DFT results

Within GGA-PBE, Sb incorporated on the Si sublattice (SbSi) (site 4 of 4) in IrPt3Si4 (space group #6) (1 in every 16 substituted) is found to have a ΔE_sub of 1.77 eV.
ScInAlN3 (space group #8) was studied in GGA-PBE (remark: doubtful: it includes the strain energy of another functional's geometry), where its E_form equals -0.79 eV per atom.
t-HfO2(100) (7.0 Å thick film) was studied in MS2, where its electron affinity (EA) equals 1.81 eV. As measured, HfO2 (phase not stated) has an electron affinity of 2.7 eV.
B2 AgSc (space group #221) was studied in GGA-PBEsol, where its volume per atom equals 19.4 Å^3/atom. Measurements on AgSc (Pm-3m) find a volume of 19.86 Å³/atom (diffraction).
Within MACE-MPA-0 (machine-learned potential), Cu2Ti3TeP6O24 (space group R3) is found to have an E_form of -2.32 eV per atom.
The (0001) surface of hexagonal-diamond Ge (space group P63/mmc) (13.2 Å film, hydrogen-capped) was studied in r²SCAN, where its VBM depth below vacuum equals 4.32 eV.
Within GGA-PBE, Ge3Si (space group Cm) is found to have a cell parameter a of 13.31 Å, a cell parameter along the b axis of 4.021 Å and a cell parameter along the c axis of 11.34 Å.
A 2D sheet of ordered Sn0.5Ge0.5S2 (space group #10) (number of layers: 3) was studied in r2SCAN+rVV10, where its electron affinity (EA) equals 5.65 eV.
SnGeSi2O8 (space group #71) was studied in MACE-MPA-0+D3(BJ) (machine-learned potential), where its volume per atom equals 9.4 Å^3/atom.
TiSnS4(110) (space group #74) (7.6 Å thick film) was studied in GGA-PBE, where its VBM depth below vacuum equals 6.20 eV.
cubic GaP(110) (15.4 Å thick film) was studied in HSE06@PBE, where its electron affinity (EA) equals 3.99 eV. Experiment gives the (110) surface of GaP (F-43m) an electron affinity of 3.74 eV ((110) face, photoemission ionisation energy less the band gap).
wurtzite ZnTe was studied in GGA-PBEsol, where its E_form equals -0.40 eV per atom. In experiments on ZnTe (F-43m), the formation enthalpy is -119.2 kJ/mol (experimental value from handbooks).